DFT results

Within rSCAN, monoclinic TiNbMoSi6 (P2, no. 3) is found to have a DOS near EF (about ±0.2 eV) of 0.310 states/eV per atom.
Within AM05, hcp cobalt metal (+1.6% (0001) biaxial strain) is found to have a DOS near EF (about ±0.2 eV) of 0.850 states/eV per atom, a mean Fermi speed of 3.440 10⁵ m/s, a spin polarization near the Fermi level of -61.44 %, a maximum local spin moment of 1.550 μB and a half-trace of the in-plane stress tensor (compression negative) of 8.102 GPa. As measured, unstrained Co (P63/mmc) has an ordered moment of 1.71 μB (powder, for Co).
Within r²SCAN+rVV10, a sheet of Mo2ReS3Se3 (+1.5% biaxial strain in its plane) (remark: doubtful: the average over energy may be far from the value at the Fermi level itself, and can even change the other way) is found to have a DOS near EF (about ±0.2 eV) of 0.357 states/eV per atom.
cubic Ta3Si (Pm-3n, no. 223) (constrained to the V3Si lattice) was studied in WC, where its DOS near EF (about ±0.2 eV) equals 0.746 states/eV per atom.
KPdIn (F-43m) (at 4.5 GPa) was studied in DFT (LDA), where its DOS near EF (about ±0.2 eV) equals 0.497 states/eV per atom.
tetragonal Fe2Co3Ni3 (P-4m2, no. 115) (-1.6% (001) biaxial strain) was studied in DFT (PBE), where its DOS near EF (about ±0.2 eV) equals 0.791 states/eV per atom, its spin polarization near the Fermi level equals -61.24 %, its maximum local spin moment equals 2.734 μB, its E_strained − E_unstrained equals 4.557 meV per atom and its half-trace of the in-plane stress tensor (compression negative) equals -4.118 GPa.
Within rVV10, GeWS2Se2 (Cm) is found to have a DOS near EF (about ±0.2 eV) of 0.231 states/eV per atom.
Within DFT (PBE), an atomically thin sheet of NbSe2 (niobium(IV) selenide) is found to have a DOS near EF (about ±0.2 eV) of 0.901 states/eV per atom.